Crystal & Space group & measured & Functional & Enthalpy of formation [eV/atom] \\
\hline
alpha-potassium acid fluoride & - & formation enthalpy = -219.98 kcal/mol (298 K) & DFT (PBE) & -2.3 \\
orthorhombic lanthanum indium oxide & Pnma, #62 & - & PBE0 & -2.6 \\
frankdicksonite (barium difluoride) & - & formation enthalpy = -286.9 kcal/mol (single crystal, 298 K) & rev-vdW-DF2 & -4.0 \\
wurtzite-stannite copper cadmium germanium sulfide & - & - & LAK & -0.6 \\
hexagonal W$_{5}$B$_{21}$ & P6$_{3}$/m, #176 & - & r²SCAN0 & -0.2 \\
forsterite (Mg2SiO4) & Pnma & formation enthalpy = -2174 kJ/mol (298 K) & vdW-DF-cx & -2.9 \\
CdI2-type vanadous chloride & - & formation enthalpy = -110 kcal/mol (CdI2 type, 298 K) & r2SCAN meta-GGA & -1.7 \\
orthorhombic PtSi & Pnma & formation enthalpy = -120 kJ/mol (298.15 K) & r²SCAN+D3 & -0.7 \\
monoclinic GdCd$_{4}$O(BO$_{3}$)$_{3}$ & Cm, #8 & - & r2SCAN meta-GGA & -2.2 \\
copper(II) aluminate spinel & - & formation enthalpy = -1824 kJ/mol (powder, DSC of the reaction with CO) & r²SCAN+D3 & -2.5 \\
tenorite (copper monoxide) & - & formation enthalpy = -157 kJ/mol (298 K) & DFT-LDA & -0.8 \\
PrH2 & Fm-3m & formation enthalpy = -47.4 kcal/mol (298 K) & revTPSS & -0.7 \\
1T-SnSe2 & P-3m1 & formation enthalpy = -124.7 kJ/mol, or -0.4308 eV/atom (298 K) & MACE-MPA-0 (a learned potential that was trained on PBE), at its own relaxed structure and not DFT's & -0.4 \\
Pb2NbO2(SeO3)2Cl & P21 & - & r²SCAN, corrected for spin-orbit coupling & -1.5 \\
half-Heusler LaPdBi & - & - & PBE0 & -1.3 \\
orthorhombic silicon monophosphide & Cmc2$_{1}$, #36 & formation enthalpy = -15 kcal/mol & vdW-DF3-opt2 & -0.1 \\